Simulation summary

hybrid DFT (HSE06) gives triclinic B5P2AsSb2 in P1 a S-wave velocity of the polycrystalline material of 5.056 km s⁻¹ and a Debye temperature (elastic) of 682.2 K.
GLLB-SC predicts that zircon (ZrSiO4) has a computed widest DOS gap near the Fermi level EF of 8.159 eV and a computed HOMO-LUMO energy gap ΔEHL of 8.159 eV. In the lab, it shows a band gap of 6.5 eV (body-centred tetragonal, approximate).
MS-B86bl predicts that a thin film exposing the (0001) face of Sc4Ir2Si (roughly 15 angstroms thick, using the ordered phase's crystallographic axes, outermost scandium atoms replaced by hafnium) has a DOS near EF (about ±0.2 eV) of 0.673 states/eV per atom.
DFT (r2SCAN) predicts that a thin film exposing the (110) face of IrIn2 (thickness ≈ 9 Å, Zn substituted for the outermost In) (remark: doubtful) has a DOS near EF (about ±0.2 eV) of 0.482 states/eV per atom.
DFT (r2SCAN) gives the (001) surface of orthorhombic Ru2Ni in Cmcm (10.5 Å thick film) a mean distance to the closest neighbouring atom of 2.539 Å, a slab thickness d between the centres of the outermost atoms of 8.415 Å and a shortest interatomic contact of 2.532 Å.
vdW-DF-cx gives rhombohedral Sr3CaIrO6 in R-3c a max. atomic spin moment ms of 0.556 μ_B.
DFT (r2SCAN) gives Zn-site Fe (site 3 of 3) in tetragonal MgZn6O7 in I-4m2 (16.7% Fe doping) (remark: doubtful: the moment doesn't fit the electron count, so bands are partly filled on this k-mesh) a net spin magnetisation per cell of 4.204 μ_B and a max. atomic spin moment ms of 3.478 μ_B.
hybrid DFT (HSE06) predicts that a neutral Fe-on-Rh antisite in BaFeRhP2 in I-4m2 (25-atom cell, from the pure elements) (remark: doubtful: it includes the strain energy of another functional's geometry) has a defect formation energy of 1.86 eV.
hybrid DFT (HSE06) gives the (110) surface of orthorhombic yttrium orthoaluminate (YAlO3) in Pmc21 (11.8 Å thick film) a mean distance to the closest neighbouring atom of 1.888 Å, a slab thickness d between the centres of the outermost atoms of 11.05 Å and a shortest interatomic contact of 1.746 Å.
HSEsol+SOC gives tetragonal V2Ir3Al in P4/mmm a DOS near EF (about ±0.2 eV) of 0.592 states/eV per atom.
PET-OMAD-S (machine-learned potential) predicts that a neutral Hf vacancy (site 3 of 3) in trigonal Hf3VC2As2 in P3m1 (32-atom supercell, referenced to the pure elements) has a defect formation energy of 4.88 eV.
DFT (r2SCAN) predicts that a neutral Al vacancy (next to 6 Ni) in Hf2Ni3CuAl2 in P3m1 (32-atom cell) has an average nearest-neighbor outward relaxation at the defect site of -0.003 Å and a maximum host-atom displacement of 0.046 Å.
vdW-DF-cx gives a neutral Al vacancy (site 2 of 3) in GaAlAs2 in P1 (24-atom cell, from the pure elements) (remark: doubtful: it includes the strain energy of another functional's geometry) a defect formation energy of 3.44 eV.
hybrid DFT (HSE06) predicts that a neutral O vacancy (site 4 of 4) in monoclinic potassium dichromate (K2Cr2O7) in C2/c (44-atom supercell, referenced to the pure elements) has a defect formation energy of 2.12 eV.
vdW-DF3-opt1 gives tetragonal ordered Hf0.5Zr0.5NbSi in I4mm a computed energy gap of 0.00 eV.
DFT (PBEsol) predicts that hexagonal Hf6GaSb2 in P-62m has a DOS near EF (about ±0.4 eV) of 0.391 states/eV per atom, an arithmetic mean of the Voigt and Reuss shear moduli of 65.21 GPa, an E_Hill of 167.7 GPa, an elastic stiffness coefficient c11 of 224.7 GPa, an elastic stiffness coefficient c12 of 94.54 GPa and an elastic stiffness coefficient c13 of 93.64 GPa.
DFT (PBEsol) gives Ga-site Sn (4-fold site) in monoclinic Ga4VO8 in C2/m (1 out of 8) a substitution energy E_sub of 2.39 eV.
DFT (r2SCAN) predicts that RuNi8 in I4/mmm has a lattice constant a of 7.475 Å, a unit-cell parameter c of 3.540 Å, a density ρ of 9.581 g/cc, a mean distance to the closest neighbouring atom of 2.471 Å and a shortest interatomic contact of 2.457 Å.
DFT (PBEsol) gives Cl substituting for Se (next to 1 Hf and 2 Ti) in a sheet of HfTi2VSe8 (1 in 16) a work function Φ of 5.30 eV.
hybrid DFT (HSE06) gives Se substituting for Sb in GaAl2P2Sb in Imm2 (1 in 5) a computed widest DOS gap near the Fermi level EF of 1.655 eV and a computed HOMO-LUMO energy gap ΔEHL of 0.000 eV.
DFT (PBEsol) predicts that monoclinic Sc3TiNi3Pd in C2/c has a volume per atom of 15.3 Å3/atom.
hybrid DFT (HSE06) gives the (11-20) surface of rhombohedral magnesium hexafluorostannate (MgSnF6) in R-3 (5.3 Å thick film) (remark: doubtful: the cells may differ in a second way, such as a distortion that only some of them made, so their differences needn't come from the stated change) a computed energy gap of 7.60 eV.
DFT (r2SCAN) predicts that a neutral Ge-on-Sn antisite in orthorhombic ordered Sn0.25Si1.25Ge0.5C in Pmm2 (supercell of 48 atoms) has an average nearest-neighbor outward relaxation at the defect site of -0.145 Å and a maximum host-atom displacement of 0.154 Å.
HSE06@PBE predicts that monoclinic ordered Mg0.5Cd0.25Zn0.25Te in Cm has a computed widest DOS gap near the Fermi level EF of 2.121 eV and a computed HOMO-LUMO energy gap ΔEHL of 2.121 eV.
MN15 gives S-site Te (6-fold site) in orthorhombic BaMg2S3 in Immm (1 out of 27) a computed widest DOS gap near the Fermi level EF of 3.926 eV and a computed HOMO-LUMO energy gap ΔEHL of 3.926 eV.
hybrid DFT (HSE06) predicts that a neutral Ru vacancy in tetragonal Y3Ru2Ni in P4/mmm (24-atom supercell, referenced to the pure elements) (remark: doubtful: it includes the strain energy of another functional's geometry) has a defect formation energy of 0.96 eV.
hybrid DFT (HSE06) predicts that a neutral Si vacancy in tetragonal scandium oxyorthosilicate (Sc2SiO5) in I41/amd (32-atom supercell, referenced to the pure elements) (remark: doubtful: it includes the strain energy of another functional's geometry) has a defect formation energy of 16.10 eV.
DFT (r2SCAN) gives trigonal SrCd2As2 in P-3m1 a lattice constant a of 4.482 Å and a unit-cell parameter c of 7.456 Å. In experiments on it, a = 4.46, c = 7.42 Å.
DFT (PBEsol) predicts that BaSnBi2 in Cmcm (remark: doubtful) has a DOS near EF (about ±0.2 eV) of 0.419 states/eV per atom.
r²SCAN+rVV10 gives orthorhombic dicalcium manganate (Ca2MnO4) in Pbam a magnetic moment of 0.43 μ_B/atom.
DFT (r2SCAN) gives Cu-site Ga in hexagonal Cu3Sn in P63/mmc (1 out of 18) a DOS near EF (about ±0.4 eV) of 0.237 states/eV per atom.
v2-sregTM gives hexagonal Ba2AgAuAs2 in P-6m2 a DOS near EF (about ±0.2 eV) of 0.031 states/eV per atom.